DFT results

| Compound | Symmetry | Case | Theory | Remark | Highest zone-center phonon [cm-1] | experiment |
|---|---|---|---|---|---|---|
| Cu2LuGeP | No. 107 | - | PET-OMat-S (machine-learned potential) | without LO-TO splitting | 346 | - |
| wurtz-stannite HgAg2GeS4 | No. 31 | - | MACE-MPA-0+D3(BJ) (machine-learned potential) | without LO-TO splitting | 360 | - |
| GaIn5P5As | No. 156 | - | GFN1-xTB (tight binding) | without LO-TO splitting | 363 | - |
| AlNi2V | No. 123 | under biaxial strain of +2% in the (001) plane, other dimensions fixed | DFT-PBEsol | without LO-TO splitting | 306 | - |
| PdIn2 | Fm-3m | - | PET-OMat-S (machine-learned potential) | without LO-TO splitting | 141 | - |
| C22H14N2 | P21/c | at 6 GPa | rVV10 | without LO-TO splitting | 3426 | - |
| RaP2O6 | No. 162 | - | PET-MAD-S 1.6 (machine-learned potential) | without LO-TO splitting | 904 | - |
| Rh2YMgGe2 | No. 164 | - | DFT-HSE06 | without LO-TO splitting | 339 | - |
| KBrF2 | No. 166 | - | vdW-DF-cx | without LO-TO splitting | 446 | - |
| Al5Pt4Ta | No. 123 | - | PET-OMat-S (machine-learned potential) | without LO-TO splitting | 329 | - |
| OsBaF6 | No. 148 | - | DFT-r2SCAN | without LO-TO splitting | 624 | - |
| C18H10Cl2 | No. 2 | under 4 GPa pressure | rVV10 | without LO-TO splitting | 3150 | - |
| In4Al2La3 | No. 12 | - | DFT-PBEsol | without LO-TO splitting | 267 | - |
| FeGaZn3O6 | No. 160 | - | PET-OMat-S (machine-learned potential) | without LO-TO splitting | 629 | - |
| Mn2Pt2PdNi | P4mm | - | PET-OMat-S (machine-learned potential) | without LO-TO splitting | 238 | - |
| CuNaSe | No. 194 | - | BEEF-vdW | without LO-TO splitting | 261 | - |
| CS2 | Cmce | - | r2SCAN+D3(BJ) | without LO-TO splitting | 1575 | highest zone-centre phonon 1530 cm⁻¹ (ATR infrared) |
| COSe | No. 160 | +4.5% equibiaxial strain in (10-10) | HSE06+D3 | without LO-TO splitting | 2067 | - |
| Au4RhSc5 | No. 123 | - | SevenNet-l3i5 (machine-learned potential) | without LO-TO splitting | 241 | - |
| Al2B2P3Sb | No. 156 | - | DFT-PBEsol | without LO-TO splitting | 746 | - |
| NpPt2 | Fd-3m | - | DFT-PBEsol | without LO-TO splitting | 241 | - |
| Al3HfC3Si | No. 160 | - | MACE-MPA-0 (machine-learned potential) | without LO-TO splitting | 585 | - |
| Ir6NbTi5 | No. 71 | - | SevenNet-l3i5 (machine-learned potential) | without LO-TO splitting | 231 | - |
| LiO2Cl | Cmcm | - | DFT (LDA) | doubtful: it relaxed to a cell whose proportions differ from the given one's by over 8%; without LO-TO splitting | 786 | - |